First-principles data

compound; symmetry; case; method; remark; result; observed
HBrO3; No. 9; -; r2SCAN+D4; -; "density 3.34 g/cm³; energy above competing phases 244 meV/atom"; -
ScCrO2(OH)2; Cc; -; a test of r2SCAN's magnetic order (no splitting calculated); -; mean altermagnetic splitting in HSE06 0.000 eV; -
Cs2NiAs2; No. 72; -; DFT (r2SCAN); -; net magnetic moment 0.0 μB/atom; -
purple plague (AuAl2); Fm-3m; -; DFT (r2SCAN); -; volume 18 Å³/atom; volume = 18.00 Å³/atom (diffraction)
ZnTe; No. 136; -; HSEsol; -; "calculated least direct gap 2.33 eV; density 5.44 g/cm³; energy above competing phases 59 meV/atom"; "ZnTe (F-43m): density = 5.64 g/cm³ (300 K); ZnTe (cubic, F-43m): band gap = 2.26 eV (300 K)"
Tm3Pd3Ge2Si; No. 189; -; DFT-PBE; 4f moments left out; net magnetic moment 0.0 μB/atom; -
La2CuAu2Al5; No. 72; -; DFT (r2SCAN); -; volume 20 Å³/atom; -
Sm2SCl4; No. 15; -; DFT-PBE; 4f moments left out; net magnetic moment 0.0 μB/atom; -
BaNiO2; No. 19; -; r2SCAN+U; -; volume 16 Å³/atom; BaNiO2 (Cmcm): volume = 15.58 Å³/atom (diffraction)
GdYNi4; No. 216; -; DFT (r2SCAN); -; "density 8.80 g/cm³; energy above competing phases 5 meV/atom; cohesive energy 4.81 eV/atom; states at Fermi level 0.36 per eV per atom"; -
Heusler Co2TiAl; Fm-3m; -; DFT-PBE; -; volume 12 Å³/atom; -
LuRhO3; No. 148; no spin; DFT (r2SCAN); -; "density 8.98 g/cm³; cohesive energy 5.94 eV/atom"; -
Ag2Pd3Se4; No. 14; -; r2SCAN+rVV10; -; "density 8.22 g/cm³; energy above competing phases -21 meV/atom; cohesive energy 3.70 eV/atom"; -
SrCrO4; No. 88; -; DFT (r2SCAN); the crystal is unstable; energy to give off O2 3.54 eV per molecule; -
GdBO3; Pbcm; -; DFT-PBE; -; "density 7.14 g/cm³; energy above competing phases 203 meV/atom; cohesive energy 6.72 eV/atom"; -
LiErS2; R-3m; -; hybrid DFT (HSE06); 4f levels left out; calculated least direct gap 3.98 eV; -
RbMnF4; No. 140; -; DFT-PBE; -; "density 3.22 g/cm³; cohesive energy 4.15 eV/atom"; -
Zr5BeSb3; No. 193; -; DFT (r2SCAN); -; net magnetic moment 0.0 μB/atom; -
LiOH·H2O; No. 6; -; r2SCAN+D4; -; density 1.56 g/cm³; LiOH(H2O) (monoclinic, C2/m): density = 1510 kg/m³ (298 K)
CaV2F6; No. 70; -; DFT (r2SCAN); -; formation energy -3.4 eV/atom; -
Zr2Te3Cl4; Cm; species: H2O; r2SCAN+D4; -; "energy given off on taking up H2O 1.65 eV per molecule; mass that the first step takes up as H2O 2.0 %"; -
ordered BaAs0.5P2.5; No. 8; -; hybrid DFT (HSE06); -; calculated least direct gap 1.22 eV; -
Mn2FeO6; No. 7; -; r2SCAN+U; -; volume 9 Å³/atom; -
brannerite-type ZnV2O6; -; -; r2SCAN+U; -; net magnetic moment 0.0 μB/atom; -